Calculated properties

* Ra3Er2O5I2 in I4/mmm: r2SCAN meta-GGA (remark: 4f levels left out) calculated energy gap 4.51 eV
* MgCdSn2P4 in I-4: HSE06 hybrid DFT calculated energy gap 1.72 eV
* La4MgTi3O12 in P-1: HSE06 hybrid DFT calculated energy gap 1.76 eV
* trigonal Si<sub>3</sub>Te<sub>2</sub>Se in No. 164: r2SCAN+rVV10 calculated energy gap 0.00 eV
* α-silver antimony sulfide in No. 15: HSE06 hybrid DFT calculated energy gap 1.99 eV [observed: band gap = 1.7 eV (miargyrite)]
* Cs8Cu16V7WSe32 in P1: r2SCAN+rVV10 calculated energy gap 0.07 eV
* monoclinic In<sub>6</sub>Se<sub>7</sub> in No. 11: HSE06 hybrid DFT calculated energy gap 0.31 eV [observed: band gap = 0.34 eV (monoclinic, In6Te7 type, indirect)]
* hexagonal iron germanide in No. 191: r2SCAN meta-GGA calculated energy gap 0.00 eV [observed: band gap = 0 eV (hexagonal kagome (CoSn type), metallic, no gap)]